Simulation summary

Cu2 La1 Si2 [Fmmm] / LDA / calculated band gap: 0.00 eV [measured: Cu2 La1 Si2 (ThCr2Si2 type, I4/mmm): band gap = 0 eV (a metal, no gap)]
KSbS [P21/m] / r2SCAN / average K-site bond length (4 nearest neighbors): 3.152 Å
ordered InSe0.75S0.25 [R3m] / r2SCAN+D4 / atomic volume: 29.0 Å³/atom
chalcopyrite CuGaSe2 [I-42d] / LDA / atomic volume: 21.0 Å³/atom [measured: volume = 21.76 Å³/atom (293 K, diffraction)]